At the DFT-LDA level, an ultrathin sheet of rhombohedral CaMgSbI [R-3m, no. 166] (1 layer) shows a computed Eg of 1.45 eV.
According to r²SCAN, FrAg2CuS2 [C2/m] has an average electron effective mass of 0.48 m_e.
According to MACE-MPA-0 (machine-learned potential), Sr6ZnBi2 [P-62m] has a V/N of 38.6 Å³ per atom.
According to DFT-LDA, monoclinic SnGe3(100) [C2, no. 5] (16.7 Å film, hydrogen-capped) has a computed direct band gap of 0.273 eV.
According to GGA-PBEsol, a (101)-cut slab of BaCaAsF (about 8 Å thick (on the ordered crystal's own axes), with Pb for the outermost Ca) has an average nearest-neighbour interatomic distance of 2.705 Å, a distance between the outermost atomic planes of 8.061 Å and a shortest interatomic distance between a substituted site and the remainder of the film of 2.912 Å.
At the r2SCAN+D3(BJ)-ATM level, monoclinic RbHgF2Br(010) [P21/m, no. 11] (7.3 Å film) shows a computed direct band gap of 3.089 eV.
At the GGA-PBEsol level, Hg incorporated on the Al sublattice in rhombohedral LAO (1 in 14) shows a total spin magnetic moment of the cell of 1 μ_B and a maximum atom-resolved spin moment of 0.242 μ_B.
At the r2SCAN+D3(BJ) level, cubic Rb2NaRuF6 [Fm-3m, no. 225] shows a V/N of 15.1 Å³ per atom.
At the GGA-PBEsol level, B1 barium oxide shows a computed largest gap near EF of 1.833 eV and a computed energy separation between the highest filled and lowest empty states of 1.833 eV. Experiment gives BaO (Fm-3m) a band gap of 3.95 eV.
According to rev-vdW-DF2, an ultrathin sheet of rhombohedral BiSbSeTe2 [R3m, no. 160] (3 layers) has an average nearest-neighbour interatomic distance of 3.002 Å, a distance between the outermost atomic planes of 27.22 Å and an average interlayer distance d of 9.935 Å.
At the r²SCAN level, F incorporated on the O sublattice (site 1 of 3) in monoclinic lanthanum disilicate [C2/m, no. 12] (1 in 21) shows an a-axis lattice constant of 7.334 Å, a lattice parameter b of 9.698 Å, a lattice parameter c of 4.543 Å, an average distance from the dopant site to its nearest neighbor of 1.655 Å and a ΔV/V (per-atom volumes) of -2.546 %.
At the optB88-vdW level, Ge incorporated on the P sublattice in orthorhombic PNF2 [Cmc21, no. 36] (1 in 8) shows a total spin magnetic moment of the cell of 0.998 μ_B and a maximum atom-resolved spin moment of 0.647 μ_B.
According to r²SCAN, substitutional Ti in fcc zirconium (1 in 27) has an a-axis lattice constant of 4.515 Å, a mean dopant–neighbour distance over the 12 closest atoms of 3.156 Å and a ΔV/V (per-atom volumes) of -0.879 %.
According to r²SCAN, tetragonal Zr2PdH2(100) [I4/mmm, no. 139] (6.3 Å film) has a computed Eg of 0.00 eV.
At the vdW-DF-C09 level, Cs incorporated on the Rb sublattice in tetragonal Rb2MnBr4 [I4/mmm, no. 139] (1 in 8) shows a total spin magnetic moment of the cell of 0.000 μ_B and a maximum atom-resolved spin moment of 4.371 μ_B.
At the r²SCAN level, Zn incorporated on the Pt sublattice in A15 Nb3Pt (1 in 8) shows a density of states within about 0.4 eV of the Fermi energy of 0.960 states/eV per atom.